Calculated properties

Q: What does GGA-PBEsol give for Ca3SiS [P3m1] (at 2 GPa)?
A: The volume is 25.4 Å3/atom.

Q: What does PET-OMat-S (machine-learned potential) give for orthorhombic TaNbMo2P4 [No. 44] (ε_biax = -0.8% in the (100) plane)?
A: The volume is 15.1 Å3/atom.

Experiment gives unstrained Pt (Fm-3m) a volume of 15.09 Å³/atom (diffraction).
Q: What does PET-OMAD-S (machine-learned potential) give for fcc Pt (ε_biax = -1.2% in the (111) plane)?
A: The volume is 14.9 Å3/atom.

Q: What does GGA-PBE give for tetragonal Na3ScF2Cl4 [No. 139]?
A: The volume is 30.6 Å3/atom.

Measurements on ZnTa2O6 (Pbcn) at ambient pressure find a volume of 11.32 Å³/atom (diffraction).
Q: What does CHGNet 0.3.0+D3(BJ) (machine-learned potential) give for monoclinic ZnTa2O6 [No. 12] (pressurized to 5 GPa)?
A: The volume is 11.8 Å3/atom.

Q: What does Stillinger-Weber (force field) give for trigonal CdZnSSe [No. 156]?
A: The volume is 23.6 Å3/atom.

Task: estimate the PET-MAD-S 1.6 (machine-learned potential) result for monoclinic Nb4AsP3 [No. 5].
Answer: volume 16.4 Å3/atom

Task: estimate the GGA-PBEsol result for tetragonal Na2CdPbO4 [No. 119] (pressurized to 3 GPa).
Answer: volume 12.6 Å3/atom

In experiments on unstrained Al2Cu (I4/mcm), the volume is 14.96 Å³/atom (diffraction).
Task: estimate the EAM (force field) result for monoclinic Al2Cu [No. 12] (ε_biax = -0.5% in the (001) plane).
Answer: volume 13.4 Å3/atom

Q: What does GGA-PBE give for BeCo2O3 [Imm2] (-2% biaxial strain in the (001) plane)?
A: The volume is 9.6 Å3/atom.

Task: estimate the GGA-PBE result for Sn2Si3 [R3m].
Answer: volume 26.1 Å3/atom

Q: What does PET-MAD-S 1.6 (machine-learned potential) give for cubic In4CN3 [No. 221]?
A: The volume is 12.9 Å3/atom.